Task: estimate the Stillinger-Weber (force field) result for trigonal CdHgTe2 (P3m1) (remark: without LO-TO splitting).
Answer: top optical phonon 198 cm-1

Q: What does revPBE give for hexagonal Ti3Mo3SiGe2 (P-62m)?
A: The energy of formation is -0.50 eV/atom.

Task: estimate the CHGNet 0.3.0+D3(BJ) (machine-learned potential) result for monoclinic HfPtS4 (P2/m) (-1.5% biaxial strain in the (100) plane) (remark: doubtful: it relaxed to a cell whose proportions differ from the given one's by over 8%).
Answer: volume 18.8 Å³/atom

Q: What does PBEsol give for fluorite-type ScH2 (Fm-3m) (+2% biaxial strain in the (001) plane)?
A: The volume is 9.0 Å³/atom.
Experimentally, unstrained ScH2 (Fm-3m) has a volume of 9.12 Å³/atom (diffraction).

Task: estimate the PBE+D3(BJ) result for trigonal Se (P3121) (-0.75% biaxial strain in the (0001) plane).
Answer: volume 24.0 Å³/atom
Measurements on unstrained Se (P3121) find a volume of 26.10 Å³/atom (diffraction).

Task: estimate the r2SCAN result for orthorhombic HfVN2 (Ama2).
Answer: net moment 0.24 μB/atom

Q: What does r2SCAN give for rhombohedral CoAl (R-3m) (spins ferromagnetic) (remark: doubtful: it includes the strain energy of another functional's geometry)?
A: The energy of formation is -0.17 eV/atom.
In experiments on CoAl (CsCl type, Pm-3m), the formation enthalpy is -26.4 kcal/mol.

Q: What does PBEsol give for gamma-Li2BeSiO4?
A: The volume is 9.1 Å³/atom.
Experiment gives Li2BeSiO4 (Pc) a volume of 8.88 Å³/atom (diffraction).

Q: What does rigid-ion Morse (force field) give for trigonal CaZn5O6 (P31m)?
A: The volume is 12.5 Å³/atom.

Task: estimate the revPBE result for orthorhombic Sn2N2S (Immm).
Answer: shear modulus (Hill average) 50.41 GPa, Young's modulus (Hill average) 126.2 GPa, Poisson's ratio (Hill average) 0.252, longitudinal speed of sound in a polycrystal 5.313 km/s, transverse speed of sound in a polycrystal 3.059 km/s and elastic Debye temperature 383.5 K

Task: estimate the PET-MAD-S 1.6 (machine-learned potential) result for tetragonal W2TiGeSi5 (I4mm).
Answer: lowest optical phonon at the zone centre (negative if imaginary) 106.2 cm⁻¹

Q: What does rVV10 give for monoclinic VPtS2Se2 (C2/m)?
A: The volume is 20.4 Å³/atom.

Task: estimate the r2SCAN result for MoReSe4 (P-6m2) (remark: doubtful: it includes the strain energy of another functional's geometry).
Answer: energy of formation -0.42 eV/atom

Q: What does PBEsol give for hexagonal TiN (P63/mmc) (on the lattice of ZrN)?
A: The mean distance to the nearest neighbour is 2.278 Å and the mean distance from the Ti site to its 6 nearest neighbours is 2.278 Å.

Q: What does WC give for Ga5P4As (I-4) (remark: doubtful)?
A: The mean electron mass is 0.31 m_e.

Task: estimate the PBE result for CoFe (P-6m2) (-1.5% biaxial strain in the (0001) plane, other dimensions held) (remark: without LO-TO splitting).
Answer: top optical phonon 311 cm-1

Task: estimate the PBEsol result for SnSi4C5 (I-4m2).
Answer: lowest optical phonon at the zone centre (negative if imaginary) 139.6 cm⁻¹

Q: What does MACE-MPA-0 (machine-learned potential) give for trigonal AlB2N2P (P3m1)?
A: The energy of formation is -0.62 eV/atom.

Q: What does HSE06 give for trigonal ScInGa2O6 (P-3m1) (-2% biaxial strain in the (0001) plane)?
A: The calculated band gap is 4.05 eV.

Q: What does PBEsol give for GeSn2N4 (R3m) (remark: doubtful: the gap is so narrow that the bands may be inverted)?
A: The hole mass (harmonic mean over directions) is 0.740 m_e.

Task: estimate the PBEsol+SOC result for tetragonal SnO2 (P42/nmc).
Answer: mean electron mass 0.15 m_e
In experiments on SnO2 (P42/mnm), the electron mass is 0.3 m_e (density-of-states).

Q: What does PBEsol give for orthorhombic Ba4Ti3O10 (Cmce)?
A: The volume is 13.7 Å³/atom.

Q: What does PBEsol give for tetragonal KCuH3 (I4/mcm) (+2.4% uniaxial strain along [110], other dimensions held)?
A: The shortest distance from K to its first shell of neighbours is 2.692 Å and the longest distance from K to its first shell of neighbours is 2.864 Å.

Task: estimate the PBE result for CrAl5 (P6322) (-1.5% biaxial strain in the (0001) plane).
Answer: lattice constant a 4.756 Å, lattice constant c 8.814 Å, density 3.594 g/cm³, mean distance to the nearest neighbour 2.710 Å, shortest distance from Cr to its first shell of neighbours 2.705 Å and longest distance from Cr to its first shell of neighbours 2.746 Å